Calculations on MoTaC2 (space group P4/mmm, tetragonal) (-2% strain applied along the [110] axis) with GGA-PBE yield a mean atomic volume of 10.7 Å^3/atom.
With optB88-vdW, we obtain for NiPdAs (space group P-62m, hexagonal) an electronic DOS in a window of about ±0.2 eV centered on the Fermi energy of 0.685 states/eV per atom.
Calculations on 1T-PdSe2 (pressurized to 3 GPa) with GGA-PBE yield a theoretical VBM–CBM gap of 0.00 eV. As measured, PdSe2 (layered pentagonal, Pbca) at ambient pressure has a band gap of 0.49 eV (300 K, photoconductor spectral response).
With GGA-PBEsol, we obtain for NbAs (space group I4_1md, tetragonal) (+3.6% strain along [001], no Poisson relaxation) an avg. NN distance rNN of 2.630 Å, a smallest first-neighbour distance of arsenic of 2.630 Å and a distance from arsenic to the furthest atom in its first coordination sphere of 2.637 Å.
Calculations on NbTaSb2 (space group Imm2, orthorhombic) with GGA-PBEsol yield an E_form of -0.11 eV per atom.
Calculations on HgPbSe2 (space group R3m, rhombohedral) with PBE+D3 yield an E_form of -0.19 eV per atom.
Calculations on HfSiO4 (space group Cmmm, orthorhombic) with GW (G0W0@PBE) yield a theoretical VBM–CBM gap of 3.74 eV. In experiments on HfSiO4 (amorphous), the band gap is 6.0 eV.
With r²SCAN, we obtain for AgS (space group I4_1/acd, tetragonal) (remark: doubtful) an electronic DOS in a window of about ±0.4 eV centered on the Fermi energy of 0.398 states/eV per atom.
Calculations on Ag2Li (space group P-3m1, trigonal) with r²SCAN yield a lowest q = 0 optical phonon frequency ν_opt (minus sign if imaginary) of 49.73 cm^-1.
Calculations on InBPSb (space group R3m) (at 1.5 GPa) with r²SCAN yield a theoretical VBM–CBM gap of 0.65 eV.
Calculations on HfSi2N4 (space group Pm, monoclinic) (-3% strain along [010], no Poisson relaxation) with GFN1-xTB (tight binding) yield an E_strain of 10.90 meV per atom and a uniaxial stress (+ tensile, − compressive) of -9.588 GPa.
With GGA-PBE, we obtain for α-Sn (space group Fd-3m, cubic) (remark: doubtful) an electronic DOS in a window of about ±0.2 eV centered on the Fermi energy of 0.085 states/eV per atom.
Calculations on α-quartz SiO2 (space group P3221) (+1.2% biaxial strain in the (0001) plane) with GGA-PBE yield a theoretical VBM–CBM gap of 5.60 eV. When unstrained SiO2 (α-quartz, P3121) is measured, the band gap is 8.9 eV.
With GGA-PBE, we obtain for AlGa2N3 (space group P3m1, trigonal) (+1% equibiaxial strain in (0001)) a CBM effective mass of 0.19 m0.
Calculations on 3C-SiC (space group F-43m, cubic) (-0.5% strain applied along the [001] axis) with PBE+D3(BJ) yield a lowest q = 0 optical phonon frequency ν_opt (minus sign if imaginary) of 796.8 cm^-1.
With SevenNet-l3i5 (machine-learned potential), we obtain for Al2GaYN4 (space group P-42m, tetragonal) a c44 of 61.05 GPa.
Calculations on monoclinic HfO2 (space group P21/c) (+1.6% uniaxial strain along [010]) with GGA-PBE yield an a of 5.129 Å, a cell length b of 5.295 Å, a lattice constant c of 5.316 Å, a ρ of 9.818 g/cm^3, an avg. NN distance rNN of 2.097 Å and a smallest first-neighbour distance of hafnium of 2.064 Å. As measured, HfO2 (P21/c) has a = 5.117, b = 5.175, c = 5.291 Å (on the paper's own axes). As measured, unstrained HfO2 (monoclinic, P21/c) has a density of 10050 kg/m³.
With MACE-MPA-0 (machine-learned potential), we obtain for PdAu2Sn (space group F-43m) an E_form of -0.19 eV per atom.
Calculations on Fe5Co4Ni (space group Cmmm) with EAM (force field) yield a B0 of 175 GPa.
With GGA-PBE, we obtain for GeSi3O8 (space group Cmmm, orthorhombic) ((001) plane strained biaxially by +1.6%, remaining dimensions unchanged) a hole effective mass (harmonic mean over directions) of 1.329 m0.
With rev-vdW-DF2, we obtain for WTaSe3Te (space group P3m1, trigonal) a mean atomic volume of 22.5 Å^3/atom.
With PET-OMat-S (machine-learned potential), we obtain for SnCdO2 (space group P4/mmm, tetragonal) a G_VRH of 36.04 GPa, an E_VRH of 97.49 GPa, a c11 of 153.9 GPa, a c12 of 88.90 GPa, a c13 of 85.13 GPa and a c33 of 166.3 GPa.
With DFT-LDA, we obtain for Ag3InO2 (space group Cmme, orthorhombic) (pressurized to 8 GPa) an electronic DOS in a window of about ±0.4 eV centered on the Fermi energy of 0.217 states/eV per atom.
Calculations on InBNP (space group Cm, monoclinic) with TPSS yield a theoretical VBM–CBM gap of 0.00 eV.
Calculations on PbFe2OS2 (space group Pmmn) (on the lattice of BaFe2OS2) with SCAN yield an electronic DOS in a window of about ±0.4 eV centered on the Fermi energy of 0.327 states/eV per atom, an electron spin polarization in an energy window around EF of -94.57 % and a highest spin moment of any atom of 3.479 μ_B.
Calculations on AlGaAg2O4 (space group P2/m, monoclinic) (pressurized to 7.5 GPa) with GGA-PBE yield a CBM effective mass of 0.40 m0.
Calculations on Ge3Si3N8 (space group R3, rhombohedral) (+0.8% equibiaxial strain in (0001)) with DFT-LDA yield a lattice strain perpendicular to the (0001) planes of -0.407 %.
With GGA-PBE, we obtain for hcp Cu a lowest q = 0 optical phonon frequency ν_opt (minus sign if imaginary) of 105.8 cm^-1.
With PET-OMat-S+D3(BJ) (machine-learned potential), we obtain for ZnCd6STe6 (space group Cm, monoclinic) a lowest q = 0 optical phonon frequency ν_opt (minus sign if imaginary) of 26.44 cm^-1.
With MACE-MPA-0 (machine-learned potential), we obtain for PbCNi3 (space group Pm-3m, cubic) (keeping the MgCNi3 lattice) a G_VRH of 87.28 GPa, an E_VRH of 236.5 GPa, a c11 of 415.4 GPa, a c12 of 200.1 GPa, a c44 of 75.84 GPa and a VRH Poisson's ratio of 0.355.
With PBE+U, we obtain for EuIr12B6 (space group R-3m) an E_form of -0.24 eV per atom.
Calculations on ZnTe (space group P6_422, hexagonal) with GGA-PBE (remark: without LO-TO splitting) yield a highest phonon wavenumber at q = 0 (without LO–TO splitting) of 185 cm^-1. In the lab, ZnTe (F-43m) shows a highest zone-centre phonon of 176.8 cm⁻¹ (inelastic neutron scattering at room temperature).